r²SCAN+U predicts that CaCrF6 (space group R-3) has an elastic stiffness constant C11 of 29.2 GPa, an elastic stiffness constant C12 of -10.1 GPa, an elastic stiffness constant C13 of 12.4 GPa, an elastic stiffness constant C33 of 48.3 GPa, an elastic stiffness constant C44 of 31.6 GPa and an elastic stiffness constant C14 of -16.0 GPa.

r²SCAN predicts that LaCuPO (space group P4/nmm) has an unsigned quadrupole coupling constant (QCC) of Cu of 1.60 MHz, a highest zero-field quadrupole resonance frequency of the Cu nuclei of 0.798 MHz, a principal EFG component Vzz at the P site of 0.33 ×10²¹ V/m², an electric field gradient asymmetry η at the phosphorus nucleus of 0.00, a principal EFG component Vzz at the O site of 1.03 ×10²¹ V/m² and an electric field gradient asymmetry η at the oxygen nucleus of 0.00.

r²SCAN gives Ca3YPd8 (space group R3m) a Drude plasma energy ħΩ_p of 3.54 eV, a Fermi velocity vF (rms) of 3.57 ×10⁵ m/s, a figure of merit ρ0λ of 15.6 ×10⁻¹⁶ Ω m², a lowest free-carrier plasma energy of 3.36 eV, a highest plasma frequency ωp in any direction of 3.62 eV and a resistivity × MFP along the best axis of 15.2 ×10⁻¹⁶ Ω m².

r²SCAN gives Ba2RhPdIn6 (space group Immm) a CIELAB lightness L* of 83, a color coordinate a* of -1, a colour coordinate b* of 4 and a C* (CIELAB color) of 4.

r²SCAN gives Sc6Co7Al16 (space group Fm-3m) a Drude plasma energy ħΩ_p of 2.18 eV, a Fermi velocity vF (rms) of 2.76 ×10⁵ m/s and a figure of merit ρ0λ of 29.4 ×10⁻¹⁶ Ω m².

r²SCAN predicts that CaPdGe3 (space group P2/m) has a CIELAB lightness L* of 75, a color coordinate a* of 0.00, a colour coordinate b* of -1 and a C* (CIELAB color) of 1.

r²SCAN+rVV10 shifted to the HSE06 gap gives CuGaIBr3 (space group P1) a refractive index at 589 nm for light polarized at 31° to b of 2.04, a n(589 nm) at 32° from c of 2.06 and a refractive index at 589 nm for light polarized at 62° to b of 2.12.

HSE predicts that Ca2YScSe4 (space group P2/m) has a calculated E_gap of 0.0 eV.

r²SCAN+U predicts that CsAgNpCl6 (space group Imma) has a barycentre of the filled part of the Np 5f band referenced to the valence band edge Ev of -1.80 eV, a number of 3p electrons per chlorine atom in filled states of 5.4 and a barycentre of the filled part of the Cl 3p band referenced to the valence band edge Ev of -2.55 eV.

r²SCAN shifted to the HSE06 gap gives Na3MnOS3 (space group Cmc21) a refractive index extrapolated to infinite wavelength of 2.25, a high-frequency dielectric constant ε∞ of 5.06, a refractive index at 589 nm of 2.68, a zero-frequency electronic birefringence Δn(0) of 0.295, a birefringence at 589 nm of 0.703 and a lowest photon energy with direct absorption coefficient α_dir ≥ 1 μm⁻¹ of 1.84 eV.

r²SCAN predicts that ZrRhGa4 (space group Cmcm) has a DOS at EF of 0.34 per eV per atom.

r²SCAN predicts that CoSbTe (space group Pmn21) has an unsigned quadrupole coupling constant (QCC) of Sb of 393 MHz, a highest zero-field quadrupole resonance frequency of the Sb nuclei of 118 MHz, a principal EFG component Vzz at the Te site of 14.4 ×10²¹ V/m² and an electric field gradient asymmetry η at the tellurium nucleus of 0.92.

r²SCAN+rVV10 shifted to the HSE06 gap predicts that C4H5DyN2O7S (space group P21/c) has a n (E ∥ b, λ = 589 nm) of 1.61, a n(589 nm) at 32° from c of 1.79 and a refractive index at 589 nm in a direction 49° from the a axis of 1.82.

r²SCAN+rVV10 predicts that C6H10O3 (space group P32) has a mh* (ab plane) of 23 m_0 and a hole eff. mass (c direction) of 15 m_0.

r²SCAN predicts that Pd6Ag2S (space group Fm-3m) has a Drude plasma energy ħΩ_p of 2.28 eV, a Fermi velocity vF (rms) of 3.21 ×10⁵ m/s and a figure of merit ρ0λ of 36.4 ×10⁻¹⁶ Ω m².

r²SCAN+rVV10 gives Rb2YPuSe4 (space group P2/m) a number of 4p electrons per rubidium atom in filled states of 6.0, a barycentre of the filled part of the Rb 4p band referenced to the valence band edge Ev of -11.50 eV, a number of 4d electrons per yttrium atom in filled states of 1.7, a number of 6d electrons per plutonium atom in filled states of 2.0, a number of 5f electrons per plutonium atom in filled states of 5.3 and a barycentre of the filled part of the Pu 5f band referenced to the valence band edge Ev of -0.78 eV.

r²SCAN+rVV10 gives CsReBr6 (space group C2/c) a μ_Re of 1.42 μ_B.

r²SCAN predicts that CaPdTe (space group P63/mmc) has a bulk modulus B of 64 GPa.

r²SCAN gives Hg3BeS4 (space group I-42m) a mh* (ab plane) of 0.75 m_0 and a hole eff. mass (c direction) of 0.67 m_0.

r²SCAN predicts that Ca2MgPt2Ga3 (space group Cm) has an elastic stiffness constant C11 of 84.6 GPa, an elastic stiffness constant C12 of 45.7 GPa, an elastic stiffness constant C13 of 31.4 GPa, an elastic stiffness constant C22 of 137 GPa, an elastic stiffness constant C23 of 74.8 GPa and an elastic stiffness constant C33 of 94.7 GPa.

r²SCAN predicts that MnRhAs (space group P-62m) has a d ln μ/d ln V of the magnetic moment μ of 0.50 and a bulk modulus B of 146 GPa. Experimentally, it has a bulk modulus of 117.2 GPa (high-pressure X-ray diffraction).

r²SCAN+rVV10 gives Rb2Ce2MgSe6 (space group C2/m) a barycentre of the filled part of the Se 4p band referenced to the valence band edge Ev of -1.07 eV.

r²SCAN+rVV10 predicts that Gd2GeI2 (space group P-3m1) has a Pugh ratio (K/G) of 1.75, a longitudinal wave velocity of 2.74 km s⁻¹, a speed of sound (transverse waves) of 1.56 km s⁻¹, an average sound velocity of 1.73 km s⁻¹, a θ_Debye of 160 K and a minimal lattice thermal conductivity (k_min) of 0.31 W m-1 K-1.

r²SCAN gives SrB12Cl12 (space group P31c) a volume per atom of 21 Å³ per atom.